DFT results

crystal, space group, case, observed, theory, remark, result
ordered NiGeS0.5Te1.5, "R3m, #160", -, -, PBEsol+DMFT, -, largest screened d-shell local moment in the paramagnetic phase 0.080 Bohr magnetons; highest instantaneous on-site magnetic moment of the d electrons 1.016 Bohr magnetons; QP mass enhancement 1.121
TiNbC, R3m, -, -, optB88-vdW, -, average DOS within approximately ±0.2 eV of the Fermi level 0.795 states/eV per atom; average electron speed at the Fermi level 3.072 10⁵ m/s
ordered Zr2.5Ti0.5Sn, "I4/mmm, #139", -, -, RPA@r²SCAN, -, formation energy from the elements -0.38 eV atom⁻¹
W2TaB2, P4/mbm, -, -, HSE06, -, softest optical mode frequency at q = 0 (negative if unstable) 84.63 cm⁻¹
V2WSi6, "C222, #21", -, -, PBEsol, -, Debye temperature from elastic constants 701.3 K
CdInGaSnAs4, I-4, -, -, PBEsol, -, shear sound speed (polycrystalline) 2.244 km/s; Debye temperature from elastic constants 249.8 K
niobium tetrafluoride (NbF4), "I4/mmm, #139", under uniaxial strain of +1% in the [100] direction, -, vdW-DF-cx, -, average DOS within approximately ±0.2 eV of the Fermi level 0.684 states/eV per atom; energy difference ΔE with respect to the unstrained lattice 1.105 meV per atom; stress along the uniaxial loading direction (positive for tension) 2.863 GPa
chalcopyrite lithium indium selenide, -, -, "LiInSe2 (Pna21): band gap 2.83 eV (300 K, UV-vis-NIR transmission)", GW (G0W0@r²SCAN), -, calculated energy gap 3.01 eV
Cd3Hg3Se5Te, "P3m1, #156", (10-10) plane strained biaxially by -1.5%, -, PET-OMat-S (machine-learned potential), -, atomic volume 30.9 Å³ per atom
PbCdSnS3, "P3m1, #156", -, -, HSE06, -, calculated energy gap 0.93 eV
HgGa4P4Te, R3m, -2.4% biaxial strain in the (0001) plane, -, BLYP, -, average DOS within approximately ±0.2 eV of the Fermi level 0.124 states/eV per atom
Nb2PtAu, "P4/mmm, #123", -, -, PET-OMat-S (machine-learned potential), -, "elastic constant C44 119.6 GPa; isotropic Poisson ratio (VRH) 0.314; speed of sound (longitudinal, polycrystalline) 4.659 km/s; shear sound speed (polycrystalline) 2.426 km/s; Debye temperature from elastic constants 314.1 K"
ZrP2O6F2, P-3m1, +2% biaxial strain in the (0001) plane, -, SevenNet-0+D3(BJ) (machine-learned potential), -, energy difference ΔE with respect to the unstrained lattice 6.011 meV per atom; average in-plane stress (σxx + σyy)/2 (tensile > 0) 3.614 GPa
ordered Hf0.25Zr0.5Ti0.25O2, "P-42m, #111", -, -, r2SCAN, -, static relative permittivity 29.6
RbCdIrH6, F-43m, -, -, PET-MAD-S 1.6 (machine-learned potential), without LO-TO splitting, ω_max(Γ) 2018 cm⁻¹
Cd2HgZn3S6, "P3m1, #156", -, -, PBEsol, -, Debye temperature from elastic constants 253.7 K
HfSnSe4, "P-3m1, #164", "superlattice, 1/1 stacking", -, r²SCAN+D3(BJ), -, mass density 6.575 g cm⁻³; average nearest-neighbor distance 2.688 Å; lattice constant a 3.788 Å; length of lattice vector c 12.46 Å; average distance d_avg from Sn to the 6 nearest atoms 2.701 Å; average distance d_avg from Hf to the 6 nearest atoms 2.676 Å
half-Heusler TaPtGa, -, -, -, PET-OMat-S (machine-learned potential), -, bulk modulus 166 GPa
TiPtSSe3, "Pm, #6", -, -, OFR2, -, calculated direct band gap 0.535 eV
InGa2BAs4, "R3m, #160", (0001) plane strained biaxially by -0.8%, -, PBEsol, -, atomic volume 21.4 Å³ per atom
Ca2SrZr2O7, "I4/mmm, #139", -, -, BEEF-vdW, -, formation energy from the elements -3.25 eV atom⁻¹
Sc2InAl3N6, "Pm, #6", -, -, PBEsol, -, CBM effective mass 0.42 m_0
SnZnHg4Se4Te2, "Cm, #8", pressure: 4 GPa, -, optB88-vdW, doubtful: the gap is so narrow that the bands may be crossed or inverted, calculated direct band gap 0.629 eV
In2SnS, "I-42d, #122", -, -, r2SCAN, -, formation energy from the elements -0.30 eV atom⁻¹